Simulation summary

1. BaCaPdGa [R3m]: r2SCAN+SOC mean atomic volume 33 Å3/atom
2. Pd$_{3}$Pt$_{5}$Ag [Imm2, No. 44]: HSE12s mean atomic volume 15 Å3/atom
3. Mg$_{2}$Cd$_{3}$Se$_{2}$Te$_{3}$ [Imm2, No. 44], 8 GPa: PBEsol mean atomic volume 27 Å3/atom
4. Pt$_{7}$In [Fm$\bar{3}$m, No. 225]: vdW-DF-C09 mean atomic volume 16 Å3/atom
5. KSmSe2 [R-3m]: r²SCAN mean atomic volume 31 Å3/atom
6. V$_{2}$MoO$_{8}$ [Cmm2, No. 35], under uniaxial strain of +2% in the [100] direction: MACE-MPA-0 (machine-learned potential) mean atomic volume 14 Å3/atom; vs measured: unstrained V2MoO8 (Cmm2): volume 13.18 Å³/atom (diffraction)
7. In4GaP5 [I-4], -1.5% uniaxial strain along [100]: HSE06 mean atomic volume 24 Å3/atom
8. BaGa2As2O7 [R32]: HSE06 mean atomic volume 17 Å3/atom
9. Cu$_{2}$HgBrCl$_{2}$I [P1, No. 1]: GFN1-xTB (tight binding) mean atomic volume 28 Å3/atom
10. YCuIn [P-62m]: optB88-vdW mean atomic volume 21 Å3/atom
11. InGa5AlAs7 [R3m]: r2SCAN0+SOC mean atomic volume 23 Å3/atom
12. NaAgN$_{2}$O$_{6}$ [R$\bar{3}$, No. 148]: HSE06 mean atomic volume 13 Å3/atom
13. TaNbAsP [Pmm2, No. 25], (001) in-plane biaxial strain of -1%: r2SCAN-L mean atomic volume 17 Å3/atom
14. Freon 13 [Cmc2$_{1}$, No. 36], 8 GPa: MACE-MPA-0+D3(BJ) (machine-learned potential) mean atomic volume 12 Å3/atom
15. LaMnSi2 [Cmcm]: HSE12s mean atomic volume 20 Å3/atom; vs measured: volume 18.86 Å³/atom (293 K, diffraction)
16. CrB-type tantalum monoboride, under uniaxial strain of +0.75% in the [001] direction: CHGNet 0.3.0 (machine-learned potential) mean atomic volume 11 Å3/atom; vs measured: unstrained TaB (Cmcm): volume 11.21 Å³/atom (diffraction)